{"compound": "InGa2AlO6", "space_group": "C2/c", "method": "DD-RSH-CAM", "calculated DD-RSH-CAM band gap [eV]": 5.43}
{"compound": "ZnAl2GeN4", "space_group": "I-42m, #121", "method": "DD-RSH-CAM", "calculated DD-RSH-CAM band gap [eV]": 4.92}
{"compound": "ordered Hg0.25Cd0.75Se", "space_group": "P-43m, #215", "method": "DD-RSH-CAM", "calculated DD-RSH-CAM band gap [eV]": 1.50}
{"compound": "hexagonal perovskite Ba5Nb4O15", "method": "DD-RSH-CAM", "calculated DD-RSH-CAM band gap [eV]": 5.10, "experimental value": "band gap = 3.85 eV (layered perovskite)"}
{"compound": "Al2SiTe", "space_group": "I-42d, #122", "method": "DD-RSH-CAM", "calculated DD-RSH-CAM band gap [eV]": 1.66}
{"compound": "SrSn2Br6", "space_group": "C2/m, #12", "method": "DD-RSH-CAM", "calculated DD-RSH-CAM band gap [eV]": 4.25}
{"compound": "SrZnO2", "space_group": "Pnma, #62", "method": "DD-RSH-CAM", "calculated DD-RSH-CAM band gap [eV]": 5.32, "experimental value": "SrZnO2 (Pnma): band gap = 3.95 eV (nanostructure, optical absorption edge)"}
{"compound": "mullite-type Bi2Ga4O9", "method": "DD-RSH-CAM", "calculated DD-RSH-CAM band gap [eV]": 5.16, "experimental value": "band gap = 2.75 eV (powder)"}
{"compound": "CdSiN2", "space_group": "Pna21, #33", "method": "DD-RSH-CAM", "calculated DD-RSH-CAM band gap [eV]": 3.25}
{"compound": "MgGa2GeN4", "space_group": "I-42m, #121", "method": "DD-RSH-CAM", "calculated DD-RSH-CAM band gap [eV]": 3.91}
{"compound": "Ga3AlN4", "space_group": "Pm", "method": "DD-RSH-CAM", "calculated DD-RSH-CAM band gap [eV]": 4.31, "experimental value": "Al0.25Ga0.75N (alloy): optical gap = 4.2 eV (film, nanostructure, 10 K, approximate absorption edge, waveguide layer in GaN quantum dot heterostructure, photoluminescence excitation)"}